- Ti6CuC4 (Cmcm): DFT-r2SCAN formation energy -0.8 eV per atom
- Sr2YAsO6 (Fm-3m, cubic): DFT-r2SCAN nearest neighbours (As–O) 1.83 Å, nearest neighbours (Y–O) 2.19 Å, nearest neighbours (Sr–O) 2.85 Å
- Sr2RhTaO6 (I4/m, tetragonal): DFT-HSE06 calculated band gap 3.0 eV
- LaPtGa5 (P4/mmm, tetragonal): DFT-r2SCAN formation energy -0.6 eV per atom
- NbNiGe (Pnma): DFT-r2SCAN elastic constant (C11) 320 GPa, elastic constant (C12) 169 GPa, elastic constant (C13) 113 GPa, elastic constant (C22) 287 GPa, elastic constant (C23) 180 GPa, elastic constant (C33) 312 GPa
- KCuP3O9 (P1, triclinic): r2SCAN+U calculated least direct gap 2.46 eV
- Li2CoCrO4 (P2/m): r2SCAN+U quadrupole coupling size (Cr) 3.74 MHz, highest NQR line (Cr) 2.07 MHz
- Na2HfTe2S (C2/m, monoclinic): r2SCAN+rVV10 electrons per atom (filled shells, Hf 5d) 2.6, electrons per atom (filled shells, Te 5s) 1.8, band centre from the valence band top (filled shells, Te 5s) -10.52 eV, electrons per atom (filled shells, Te 5p) 4.8, band centre from the valence band top (filled shells, Te 5p) -1.99 eV, electrons per atom (filled shells, S 3p) 4.8
- Ba8IrO2 (C2/m, monoclinic): r2SCAN+rVV10 mean Bader basin volume (Ba) 55.7 Å³, mean Bader basin volume (Ir) 45.9 Å³, mean Bader basin volume (O) 19.8 Å³
- Mg8IrAg2 (C2/m, monoclinic): DFT-r2SCAN interband ε2 (3 eV) 8.9, interband ε2 (5 eV) 2.8
- Ag3MoO3F3 (R3): DFT-r2SCAN gap slope with pressure -29.6 meV/GPa, calculated gap slope with log volume 1.55 eV, calculated least direct gap slope with log volume 2.40 eV, hydrostatic bulk modulus 52.2 GPa
- Sc2Ru5GeB2 (P4/mbm, tetragonal): DFT-r2SCAN states at the Fermi level per eV per atom of its element (Sc 3d) 0.38, states at the Fermi level per eV per atom of its element (Ru 4d) 1.15, states at the Fermi level per eV per atom of its element (Ge 4s) 0.012, states at the Fermi level per eV per atom of its element (Ge 4p) 0.17, states at the Fermi level per eV per atom of its element (B 2p) 0.15
- Ti3Sn (Pm-3m, cubic): DFT-r2SCAN electrons per atom (filled shells, Ti 3d) 2.9, band centre from the Fermi level (filled shells, Ti 3d) -1.57 eV, electrons per atom (filled shells, Sn 5s) 1.4, band centre from the Fermi level (filled shells, Sn 5s) -8.46 eV, electrons per atom (filled shells, Sn 5p) 3.4, band centre from the Fermi level (filled shells, Sn 5p) -3.24 eV
- Bi2WO4(TeO3)2 (C2/c): r2SCAN+rVV10 hole density of states mass 2.0 m_e, effective density of valence states at 300 K 6.9e+19 per cm³, distance to the next valence band 0.09 eV
- AlN (P42/mnm, tetragonal): r2SCAN shifted to the HSE06 gap refractive index at long wavelengths 1.97, electronic permittivity 3.87, refractive index at 589 nm 2.00, birefringence at long wavelengths 0.021, birefringence at 589 nm 0.024, Abbe number 44; vs experiment: AlN (P63mc): electronic permittivity = 4.6; AlN (phase not stated): refractive index = 2.2 (single crystal, approximate, nearly constant over 400-600 nm)
- GeTe2 (I-42d, tetragonal): r2SCAN+rVV10 distance to the next valence band 0.24 eV
- CuAuSe4 (P2/c): DFT-r2SCAN calculated band gap with spin-orbit coupling 0.00 eV; vs experiment: CuAuSe4 (P21/m): optical gap = 0.52 eV (roughly, at room temperature, by diffuse reflectance)
- Y2Pd4P3 (I-4m2, tetragonal): DFT-r2SCAN mean Bader basin volume (Y) 15.1 Å³, mean Bader basin volume (Pd) 19.1 Å³, mean Bader basin volume (P) 17.3 Å³
- Cs3EuF7 (Cm, monoclinic): DFT-r2SCAN mean Bader charge (Cs) 0.93 e, mean Bader charge (Eu) 2.45 e, mean Bader charge (F) -0.75 e
- SrAg5Al7 (Imm2, orthorhombic): DFT-r2SCAN reflectance (450 nm) 67 %, reflectance (550 nm) 66 %, reflectance (633 nm) 66 %, reflectance (650 nm) 66 %
- Al2P4S13 (P-1): r2SCAN+rVV10 mean Bader basin volume (Al) 4.7 Å³, mean Bader basin volume (P) 10.1 Å³, mean Bader basin volume (S) 29.5 Å³
- Rb4CrNp3S8 (R-3m, rhombohedral): r2SCAN+rVV10 site moments (Cr) 3.27 μB, site moments (Np) 3.55 μB
- Tl2NbBr4F2 (I4/mmm, tetragonal): DFT-HSE06 sizes of the largest moments within atomic spheres (Nb) 0.41 μB
- RhGeSe (P21): DFT-r2SCAN electron effective mass 0.95 electron masses